GaAl2P3 (Cm) | PBE+D3(BJ) | calculated minimum vertical band gap 1.752 eV
zirconium(IV) oxide (ZrO2) (Pbcn, #60) | LDA | electron effective mass 1.37 mₑ
wurtzite ZnTe (P63mc) | RPBE+U | volume per atom 30.3 Å³/atom; vs expt.: volume 27.59 Å³/atom (diffraction)
In2AlP2As (P3m1, #156), +3% equibiaxial strain in (0001), other strain components zero | GGA-PBE | calculated VBM–CBM gap 0.44 eV
FeCoPtNi (Pmmm, #47) | SevenNet-0 (machine-learned potential) | volume per atom 12.4 Å³/atom
magnesium silicon nitride (MgSiN2) (P3m1, #156) | GGA-PBEsol (remark: without LO-TO splitting) | highest phonon wavenumber at q = 0 (without LO–TO splitting) 1039 cm⁻¹; vs expt.: MgSiN2 (wurtzite-derived orthorhombic, Pna21): highest zone-centre phonon 1026 cm⁻¹ (powder, Raman)
W2AgPt (Pmm2, #25) | PET-OMat-S (machine-learned potential) (remark: without LO-TO splitting) | highest phonon wavenumber at q = 0 (without LO–TO splitting) 201 cm⁻¹
zinc monoxide (ZnO) | rSCAN | calculated VBM–CBM gap 1.24 eV; vs expt.: band gap 3.4 eV
lithium gallium diselenide (LiGaSe2) (I-42d, #122) | PBEsol+D3 (remark: doubtful: it includes the strain energy of another functional's geometry) | E_f -0.91 eV per atom
KLaHfZrO6 (I-4, #82) | GGA-PBE (remark: doubtful) | electron effective mass 4.20 mₑ
Li2CdZnF6 (R3, #146), ε_[11-20] = +2.4%, uniaxial | WC | volume per atom 11.2 Å³/atom
Cu2Cr3GaO8 (R-3m) | PBE+U | largest atomic spin magnetic moment 2.930 μB
Nb3Mo3CoAg (R3, #146) | MACE-MPA-0 (machine-learned potential) | volume per atom 16.1 Å³/atom
InGa3Se3S (P3m1, #156) | r2SCAN+D4 | harmonic average of the effective mass of holes over crystal directions 0.301 mₑ
TaNb2CN2 (C2, #5) | rSCAN (remark: doubtful: it includes the strain energy of another functional's geometry) | E_f -1.05 eV per atom
WReS3Te (P3m1) | PBE+D3(BJ) | density of states within about 0.2 eV of the Fermi energy 0.349 states/eV per atom
ordered Al0.2Sc0.8N (R-3m, #166) | GGA-PBE | E_f -1.71 eV per atom
B2 LuAu (Pm-3m, #221), biaxial ε_∥ = -1%, (111) plane | LDA | density of states within about 0.2 eV of the Fermi energy 0.486 states/eV per atom | average electron speed at the Fermi level 7.095 10⁵ m/s
Er3Mn4Al4 (Immm, #71) | GGA-PBE | a 4.527 Å | unit cell dimension b 6.275 Å | c lattice constant 14.13 Å
InGa2N3 (Cmc2_1, #36), ε_[100] = -1%, uniaxial | GGA-PBEsol | a 3.246 Å | unit cell dimension b 17.24 Å | c lattice constant 5.374 Å | D_calc 6.543 g/cm³ | mean nearest-neighbour (NN) spacing 1.973 Å | minimum distance from Ga to its nearest neighbors 1.930 Å
Mn4HgPb (P-6m2, #187), biaxial ε_∥ = +1.2%, (10-10) plane | WC | magnetic moment per atom 0.03 Bohr magnetons per atom
Na2AuP (Cmcm, #63), uniaxial strain ∥ [001]: +1%, transverse dimensions constant | PET-MAD-S 1.6 (machine-learned potential) (remark: without LO-TO splitting) | highest phonon wavenumber at q = 0 (without LO–TO splitting) 341 cm⁻¹
MgCuO2 (P3m1) | SevenNet-0 (machine-learned potential) (remark: without LO-TO splitting) | highest phonon wavenumber at q = 0 (without LO–TO splitting) 513 cm⁻¹
CuAgBr2 (R3m, #160), ε_[0001] = -2%, uniaxial | GGA-PBEsol | energy relative to the unstrained structure 1.105 meV atom⁻¹ | uniaxial tensile stress (negative in compression) -0.715 GPa